| crystal | symmetry | system | functional | remark | result | experiment |
|---|---|---|---|---|---|---|
| Ga2AlAs3 | Pm | - | HSE06@PBE | - | theoretical band gap 1.66 eV | - |
| W2Ta2S3Te4Se | P3m1 | - | MACE-MPA-0 (machine-learned potential) | doubtful: it includes the strain energy of another functional's geometry | energy of mixing from W2Ta2S3Se5 and W2Ta2S3Te5 in the P3m1 structure 12.84 meV/atom | - |
| rhombohedral CrCl3 | #148 | Co at the Cr position, substitution level 1/8 | DFT (PBE) | - | net spin moment of the cell 3 μB; largest spin moment on one atom 2.641 μB | - |
| zincite (ZnO) | - | (10-10) slab, t_film = 11.2 Å | HSE06@PBE | - | electron affinity 4.76 eV | electron affinity = 4.6 eV ((10-10) face) |
| RuNbO4 | #65 | (100) slab, t_film = 9.7 Å | DFT (PBEsol) | - | work function 4.77 eV | - |
| LiZnSb | #186 | (11-20) slab, t_film = 6.5 Å | DFT (PBEsol) | - | theoretical band gap 0.28 eV | - |
| 2H-TaS2 | - | two-dimensional crystal, 5L | SCAN | - | density of states within about 0.2 eV of the Fermi level 0.719 states/eV per atom | - |
| 2H-WS2 | P63/mmc | sheet, 1 layer | BLYP | - | theoretical band gap 1.90 eV | WS2 (2H monolayer, P63/mmc): optical gap = 2.02 eV (monolayer, film, 80 K, photoluminescence) |